Simulation summary

HSE06 run on CsCl-type indium monoselenide finished: calculated band gap = 0.00 eV; vs measured: InSe (R3m): band gap 1.22 eV (modulated reflectance at room temperature)
LDA run on rhombohedral ferric bromide (R-3), P = 2 GPa finished: calculated band gap = 0.31 eV
r2SCAN run on Al2TiO5 (Pnnm) finished: calculated band gap = 4.21 eV
HSE06 run on rhombohedral Cu6Sn intermetallic (R-3m), +1.5% (10-10) biaxial strain finished: calculated band gap = 0.00 eV
DD-r2SCANH run on monoclinic ZnGaSiN3 (Cc) finished: calculated band gap = 4.78 eV
r2SCAN run on trigonal Cd2ZnS2Te (P3m1), uniaxial [1-100] strain of +0.75% (remark: doubtful: the gap is so narrow that the bands may be crossed or inverted) finished: calculated band gap = 0.06 eV
HSE06 run on orthorhombic Li2HgSiS2Se2 (Fmm2) finished: calculated band gap = 2.28 eV
optB88-vdW run on tetragonal SrMoAsO2 (P4/mmm) finished: calculated band gap = 0.00 eV